IrO3 (space group R-3c), neutral O vacancy, 32-atom cell; PBEsol; density of states within about 0.4 eV of the Fermi energy 0.588 states/eV per atom
Mn2Rh3Sb (space group P-3m1); MACE-MPA-0 (machine-learned potential); C44 42.91 GPa; VRH Poisson's ratio 0.379; polycrystalline longitudinal sound velocity 5.134 km s⁻¹; transverse acoustic velocity vT in polycrystalline form 2.268 km s⁻¹; θD^el 307.4 K
Pd6Au5Al (001) (space group No. 71), film 18.7 angstroms in thickness; r2SCAN; surface energy 1.23 J m⁻²
ScAlO3 (space group Pm-3m); r2SCAN; V/N 9.4 Å³/atom; vs experiment: ScAlO3 (Pnma): volume = 9.30 Å³/atom (293 K, diffraction)
Nb16ZrV (space group No. 12); SevenNet-l3i5 (machine-learned potential); ΔHf 0.04 eV/atom
Ba2AlSiP (space group No. 11); MACE-MPA-0 (machine-learned potential); V/N 32.7 Å³/atom
Hf2ZrTiSe8 (space group C2/m); HSE12s; calculated smallest valence-to-conduction band gap at the same k-point 0.738 eV
AsSBr (space group No. 11), 2D form, 2 ML; HSE06+D3; calculated band gap Eg 2.10 eV; vs experiment: bulk AsSBr (phase not stated): optical gap = 2.67 eV (absorption edge)
InSnCrF6 (space group No. 143); vdW-DF; largest local magnetic moment (spin contribution) 2.783 μ_B
In4Al2P2SbAs3 (space group No. 6); TPSSh; median of the optical transition energies 4.471 eV
Cu2ZnGeS2Te2 (space group No. 42), neutral Zn antisite on the Te site, 32 atoms per supercell, pure elements as reference; SOGGA (remark: doubtful: it includes the strain energy of another functional's geometry); defect formation energy 1.53 eV
Al6As5N (space group No. 157); LDA; directional harmonic mean hole mass ⟨1/mh*⟩⁻¹ 0.297 m_0
Ba3LaO4 (100) (space group No. 139), film 13.4 angstroms in thickness; r2SCAN+D4; calculated band gap Eg 0.00 eV
BaMgBiF (space group No. 129); PET-MAD-S 1.6 (machine-learned potential); C44 24.79 GPa; VRH Poisson's ratio 0.256; polycrystalline longitudinal sound velocity 3.322 km s⁻¹; transverse acoustic velocity vT in polycrystalline form 1.904 km s⁻¹; θD^el 210.0 K
Nb2Cr3Al (space group No. 166), In atom occupying an Al lattice site, 1/4 substitution; HSE06; density of states within about 0.4 eV of the Fermi energy 0.440 states/eV per atom
In7As5Sb2 (space group No. 8), neutral F interstitial, supercell size: 42 atoms; r2SCAN; maximum atomic displacement in the host lattice 0.286 Å
W2Se3Te (space group P3m1), neutral Se vacancy (site 3 of 6), 36-atom cell; GW (G0W0@r2SCAN); calculated electronic gap between occupied and empty levels 0.400 eV
RbK5P2 (space group P3m1), Ge substituting for P (next to 8 K and 3 Rb), 1 in 6; r2SCANh; M_tot per cell 1 μ_B; largest local magnetic moment (spin contribution) 0.276 μ_B
CdZn3SnO6 (space group No. 160), neutral O-site vacancy (next to 1 Zn), supercell size: 33 atoms; HSE06; calculated widest gap in the density of states around EF 1.835 eV; calculated electronic gap between occupied and empty levels 1.835 eV
PtIn5 (100) (space group No. 11), film 12.5 angstroms in thickness; r2SCAN; work function Φ 4.20 eV
Sc2Ni2Se7 (space group No. 227); PET-OMat-S (machine-learned potential); V/N 20.8 Å³/atom
LaPdNiSb2 (space group No. 129), neutral Pd-site vacancy, supercell size: 30 atoms; HISS; density of states within about 0.4 eV of the Fermi energy 0.329 states/eV per atom
CaMgTi4O8 (space group No. 38); HISS; V/N 10.2 Å³/atom
InGa4Bi, (11-20) slab, ≈7 Å thick, Ga → Zn substitution at the outermost Ga sites; N12; density of states within about 0.2 eV of the Fermi energy 0.518 states/eV per atom
NbV2Al (space group Fm-3m), W substituting for Nb, 1 in 8; PBEsol+DMFT; largest paramagnetic-state d-shell local moment at long times 0.390 μ_B; largest unscreened (instantaneous) d-shell local moment 1.970 μ_B
ZrNb2VN4 (space group No. 25), Sb atom occupying a Nb lattice site (site 1 of 2), with 12.5% antimony; r2SCAN; length of lattice vector a 2.986 Å; cell length b 5.544 Å; unit cell dimension c 5.167 Å; mean distance between the dopant and its 6 nearest neighbours 2.426 Å; per-atom volume change ΔV/V0 1.744 %
Mg3Cu2Zn2P4 (space group No. 164), neutral Cu antisite on the Zn site, supercell size: 33 atoms; HSE06; density of states within about 0.4 eV of the Fermi energy 0.084 states/eV per atom
InSnSb (11-20) (space group No. 160), film 8.5 angstroms in thickness; r2SCAN+SOC; density of states within about 0.2 eV of the Fermi energy 0.263 states/eV per atom
Cs2NiCl5 (space group No. 107); r2SCAN+rVV10; CBM effective mass 3.02 m_0
Y3Rh2Sn (space group P4/mmm); HSE06; density of states within about 0.2 eV of the Fermi energy 0.315 states/eV per atom
ZnPbF6 (10-10) (space group No. 148), film 4.6 angstroms in thickness; LDA; IP 8.70 eV
TiNbGaC (space group P63mc); r2SCAN; ΔHf -0.79 eV/atom